S3Sc2 [C2/c, #15] by DFT (PBEsol) (remark: without LO-TO splitting) → highest optical phonon frequency at Γ 356 cm^-1
Ca6SSeTe4 [C2/m, #12] by r2SCAN meta-GGA (remark: without LO-TO splitting) → highest optical phonon frequency at Γ 246 cm^-1
WPt2Cu [P4/mmm], +1.5% biaxial strain in the (100) plane, other dimensions held by EAM (force field) (remark: without LO-TO splitting) → highest optical phonon frequency at Γ 188 cm^-1
AsBaMn [P4/nmm, #129], in the unit cell of BaMnP by HSEsol (remark: doubtful; without LO-TO splitting) → highest optical phonon frequency at Γ 291 cm^-1
LaAg2Al2 [I4/mmm], -0.75% biaxial strain in the (110) plane by PET-MAD-S 1.6 (machine-learned potential) (remark: doubtful: it relaxed to a cell whose proportions differ from the given one's by over 8%; without LO-TO splitting) → highest optical phonon frequency at Γ 342 cm^-1
CMo [Cmcm, #63], in the unit cell of MoB by HSE06 hybrid DFT (remark: without LO-TO splitting) → highest optical phonon frequency at Γ 652 cm^-1
NbRbSe4Tl2 [I-42m, #121], at 1 GPa by HSE06 hybrid DFT (remark: without LO-TO splitting) → highest optical phonon frequency at Γ 320 cm^-1
AsLiSn [R-3m, #166], -1% equibiaxial strain in (10-10) by r2SCAN meta-GGA (remark: without LO-TO splitting) → highest optical phonon frequency at Γ 342 cm^-1
Ag4Br5Na [I4/mmm, #139], (001) biaxial strain, ε∥ = +1.6%, ε⊥ = 0 by GFN1-xTB (tight binding) (remark: without LO-TO splitting) → highest optical phonon frequency at Γ 165 cm^-1
gamma′-AlPt3, -3.6% equibiaxial strain in (001) by PET-OMAD-S (machine-learned potential) (remark: without LO-TO splitting) → highest optical phonon frequency at Γ 250 cm^-1
Au3Cu3Hf3Ti2Zr [Cmm2, #35], uniaxial ε_[001] = +2.4%, ε⊥ = 0 by CHGNet 0.3.0 (machine-learned potential) (remark: without LO-TO splitting) → highest optical phonon frequency at Γ 170 cm^-1
C2HfV2 [R-3m, #166] by MACE-MPA-0 (machine-learned potential) (remark: without LO-TO splitting) → highest optical phonon frequency at Γ 530 cm^-1
ordered In0.5Al0.5P0.25Sb0.75 [P-4m2, #115] by DFT-LDA (remark: without LO-TO splitting) → highest optical phonon frequency at Γ 341 cm^-1
Rb3In2I5 [C2/m] by DFT (PBEsol) (remark: without LO-TO splitting) → highest optical phonon frequency at Γ 86 cm^-1
Pd2Ta [Immm, #71], -2.25% equibiaxial strain in (100) by DFT-LDA (remark: without LO-TO splitting) → highest optical phonon frequency at Γ 238 cm^-1
SZn [P6_3mc, #186], uniaxial strain ε = -0.5% along [1-100] by DFT (PBEsol) (remark: without LO-TO splitting) → highest optical phonon frequency at Γ 340 cm^-1 [measured: unstrained SZn (F-43m): highest zone-centre phonon 278 cm⁻¹ (at 16 K, by Raman scattering)]